Calculated properties

We ran r2SCAN+SOC on MoTi5N6 in P4/mmm (on the lattice of ZrTi5N6) and found that its density of electronic states g(E) within roughly 0.4 eV on either side of the Fermi level is 0.502 states/eV per atom.
We ran rVV10 on Ge4TeSSe6 in P3m1 and found that its density of electronic states g(E) within roughly 0.4 eV on either side of the Fermi level is 0.488 states/eV per atom, its Voigt–Reuss–Hill shear modulus is 11.15 GPa, its polycrystalline Young's modulus (Hill) is 29.96 GPa, its highest Γ-point phonon frequency of the simulation cell is 280.4 cm⁻¹ and its Poisson's ratio νH in the Hill approximation is 0.343.
We ran HSE06 on Ga4Bi3Sb in P-43m and found that its density of electronic states g(E) within roughly 0.4 eV on either side of the Fermi level is 0.040 states/eV per atom, its highest Γ-point phonon frequency of the simulation cell is 201.5 cm⁻¹ and its E_mix (ref. GaSb and GaBi, both F-43m) is 5.109 meV atom⁻¹.
We ran AM05 on MgCuZnCdSe4 in I-4 and found that its density of electronic states g(E) within roughly 0.4 eV on either side of the Fermi level is 0.595 states/eV per atom.
When ordered Pt5In0.5Ga0.5 in C2/m, No. 12 is calculated with HSE06, the density of electronic states g(E) within roughly 0.4 eV on either side of the Fermi level is 0.628 states/eV per atom and the E_mix (ref. Pt5In and Pt5Ga, both Cmmm) is 7.649 meV atom⁻¹.
When ordered Sn2Se2.5S0.5 in P2/m, No. 10 is calculated with HSE06+D3(BJ), the density of electronic states g(E) within roughly 0.4 eV on either side of the Fermi level is 0.282 states/eV per atom and the E_mix (ref. Sn2Se3 and Sn2S3, both R-3m) is 0.921 meV atom⁻¹.
When Hf4SiGe3 in Pm is calculated with r2SCAN, the density of electronic states g(E) within roughly 0.4 eV on either side of the Fermi level is 0.253 states/eV per atom, the highest Γ-point phonon frequency of the simulation cell is 347.6 cm⁻¹ and the E_mix (ref. HfGe and HfSi, both Pnma) is 5.389 meV atom⁻¹.
We ran rev-vdW-DF2 on MoV4 in P-1, No. 2 and found that its density of electronic states g(E) within roughly 0.4 eV on either side of the Fermi level is 1.345 states/eV per atom.
When CSi13 in R3m is calculated with LDA, the density of electronic states g(E) within roughly 0.4 eV on either side of the Fermi level is 0.053 states/eV per atom.
When AgAs2F12 in P-1, No. 2 is calculated with LDA, the density of electronic states g(E) within roughly 0.4 eV on either side of the Fermi level is 0.224 states/eV per atom.
We ran r2SCAN on BaSr2ZrAl2O9 in P-3m1, No. 164 (+1% biaxial strain in the (0001) plane) and found that its density of electronic states g(E) within roughly 0.4 eV on either side of the Fermi level is 0.621 states/eV per atom, its elastic strain energy is 2.401 meV atom⁻¹ and its average in-plane normal stress (+ tensile, − compressive) is 3.041 GPa.
We ran PBEsol on Cr3CoSn2 in P4mm, No. 99 and found that its density of electronic states g(E) within roughly 0.4 eV on either side of the Fermi level is 1.016 states/eV per atom, its spin polarization around the Fermi energy is 11.22 % and its largest local spin magnetic moment μ_spin is 2.548 μB.
We ran v2-sregTM on Mg2Y6Ga3Si in I4mm, No. 107 (-0.8% biaxial strain in the (001) plane) and found that its density of electronic states g(E) within roughly 0.4 eV on either side of the Fermi level is 0.645 states/eV per atom.
When ordered La3Zn1.5Cd0.5 in Amm2, No. 38 is calculated with r2SCAN, the density of electronic states g(E) within roughly 0.4 eV on either side of the Fermi level is 1.029 states/eV per atom, the highest Γ-point phonon frequency of the simulation cell is 141.2 cm⁻¹ and the E_mix (ref. La3Zn2 and La3Cd2, both I4/mmm) is 8.657 meV atom⁻¹.
We ran HSE06 on Sr2PdPtGe6 in Amm2, No. 38 and found that its density of electronic states g(E) within roughly 0.4 eV on either side of the Fermi level is 0.288 states/eV per atom, its Voigt–Reuss–Hill shear modulus is 34.99 GPa, its polycrystalline Young's modulus (Hill) is 92.04 GPa, its highest Γ-point phonon frequency of the simulation cell is 237.4 cm⁻¹, its Poisson's ratio νH in the Hill approximation is 0.315 and its polycrystalline longitudinal elastic wave velocity vl is 4.199 km s⁻¹.
When Au3Sn6BiSb2 in C2/m, No. 12 (-1.5% uniaxial strain along [001]) is calculated with HSE06, the density of electronic states g(E) within roughly 0.4 eV on either side of the Fermi level is 0.394 states/eV per atom, the elastic strain energy is 0.823 meV atom⁻¹ and the uniaxial stress (tension positive) is -0.775 GPa.
We ran HSE06 on Ni2AgAl3 in P2/m and found that its density of electronic states g(E) within roughly 0.4 eV on either side of the Fermi level is 0.233 states/eV per atom.
When spinel MgV2O4 in Fd-3m, No. 227 (+2% biaxial strain in the (001) plane) is calculated with PBEsol+SOC (remark: not the ground state), the density of electronic states g(E) within roughly 0.4 eV on either side of the Fermi level is 0.615 states/eV per atom, the largest local spin magnetic moment μ_spin is 1.768 μB and the magnitude of the largest atomic orbital magnetic moment is 0.041 μB. In the lab, MgV2O4 (Fd-3m) shows an ordered moment of 0.47 μB (for V, the component along c, at a low temperature, by neutron diffraction, on a single crystal).
When Cu2ZrTe3 in C2/m, No. 12 (at 2 GPa) is calculated with PBEsol, the density of electronic states g(E) within roughly 0.4 eV on either side of the Fermi level is 0.168 states/eV per atom.
When Sc6AlGaSi4 in C2/m, No. 12 (-1.6% biaxial strain in the (001) plane) is calculated with PBEsol, the density of electronic states g(E) within roughly 0.4 eV on either side of the Fermi level is 0.540 states/eV per atom, the elastic strain energy is 7.846 meV atom⁻¹ and the average in-plane normal stress (+ tensile, − compressive) is -4.488 GPa.
We ran r2SCAN on SrPdMnGe2 in F222, No. 22 and found that its density of electronic states g(E) within roughly 0.4 eV on either side of the Fermi level is 0.416 states/eV per atom, its spin polarization around the Fermi energy is 20.06 % and its largest local spin magnetic moment μ_spin is 3.875 μB.
We ran BEEF-vdW on TaTi2Mo9 in Immm, No. 71 and found that its density of electronic states g(E) within roughly 0.4 eV on either side of the Fermi level is 0.659 states/eV per atom and its E_mix (ref. TiMo3 and TaMo3, both Immm) is -1.383 meV atom⁻¹.
We ran HSEsol on VWMo2Si8 in Pmmm, No. 47 and found that its density of electronic states g(E) within roughly 0.4 eV on either side of the Fermi level is 0.208 states/eV per atom.
We ran PBEsol on Ba3Ti2S7 in I4/mmm and found that its density of electronic states g(E) within roughly 0.4 eV on either side of the Fermi level is 0.265 states/eV per atom, its Voigt–Reuss–Hill shear modulus is 31.63 GPa, its polycrystalline Young's modulus (Hill) is 82.21 GPa, its stiffness matrix element C11 is 124.3 GPa, its stiffness matrix element C12 is 39.84 GPa and its stiffness matrix element C13 is 42.77 GPa.